Computed values

[r2SCAN meta-GGA] Ni2Co3O8 in C2/m: average volume per atom = 9.2 A^3/atom
[r2SCAN meta-GGA] TiCs3S3 in No. 64: calculated density = 3.64 g cm⁻³, formation energy with respect to competing phases = -6 meV per atom, atomisation energy per atom = 3.75 eV per atom
[HSE06 hybrid DFT] KTlZn2B2O6 in No. 2: computed Eg (direct) = 4.26 eV
[r2SCAN meta-GGA] Y3La5O12 (110) surface in No. 24: surface energy per unit area = 0.99 J/m2
[r2SCAN meta-GGA] Ru4V3Mg in No. 229: computed Eg = 0.00 eV
[HSE06 hybrid DFT] HfZn7PO4N5 in No. 9: computed Eg = 2.57 eV
[r2SCAN meta-GGA] Ta2HgO6 in No. 60: total magnetic moment per atom = 0.00 μB/atom
[r2SCAN+rVV10] CaSbAsO6 in No. 149: total magnetic moment per atom = 0.00 μB/atom
[r2SCAN meta-GGA] LiAg3Ta4O12 in Pm, neutral O vacancy, O-rich: E_f = 4.92 eV
[r2SCAN meta-GGA] Fe5CoGa2 in P4/mmm: E_form = -0.14 eV per atom
[r2SCAN meta-GGA] Ni3Pt2In2Ga8 in R-3m: calculated density = 8.92 g cm⁻³, formation energy with respect to competing phases = 61 meV per atom, atomisation energy per atom = 3.93 eV per atom, density of states at the Fermi level = 0.37 per eV per atom
[HSE06 hybrid DFT] ZnN2H4 in No. 122: average volume per atom = 10.4 A^3/atom; vs measured: ZnN2H4 (I41/acd): volume 8.73 Å³/atom (diffraction)
[r2SCAN meta-GGA] ReV2 in No. 164: average volume per atom = 13.5 A^3/atom
[HSE06+D3] ordered MoSe0.5S1.5 in No. 156: total magnetic moment per atom = 0.00 μB/atom
[r2SCAN meta-GGA] WV12Ta6TiS38 in No. 143: E_form = -1.13 eV per atom
[r2SCAN+rVV10] Ge5O25As6 in No. 163: bulk modulus B = 70 GPa